r2SCAN+rVV10 gives hexagonal PbCdSe2 in P-6m2, No. 187 a formation energy of -0.40 eV per atom.
MS2 predicts that B2 nickel monoaluminide has a volume of 11.7 Å³ per atom. Experimentally, it has a volume of 11.96 Å³/atom (diffraction).
DFT (LDA) predicts that theta-CuGa2 in P4/mmm, No. 123 ((001)-plane biaxial strain: +3%) has a volume of 15.3 Å³ per atom. Measurements on unstrained CuGa2 (P4/mmm) find a volume of 15.59 Å³/atom (diffraction).
DFT (PBE) gives hcp tin in P63/mmc, No. 194 (remark: doubtful) a mean Fermi velocity of 11.53 10⁵ m/s.
DFT (PBEsol) predicts that chalcopyrite silver gallium sulfide (relaxed from I-42d) has a calculated smallest direct gap of 0.954 eV. In experiments on AgGaS2 (I-42d), the band gap is 2.73 eV (direct).
PW91 gives tetragonal Sr2BiTaO6 in P4/mmm, No. 123 a formation energy of -2.39 eV per atom.
DFT (PBEsol) gives rhombohedral In3AlO6 in R3, No. 146 ((0001)-plane biaxial strain: +0.8%) a volume of 11.7 Å³ per atom.
DFT (PBE) gives orthorhombic CoNiGeSi in Pmmm, No. 47 (9 GPa) a density of states within about 0.2 eV of the Fermi level of 0.552 states/eV per atom and a mean Fermi velocity of 4.720 10⁵ m/s.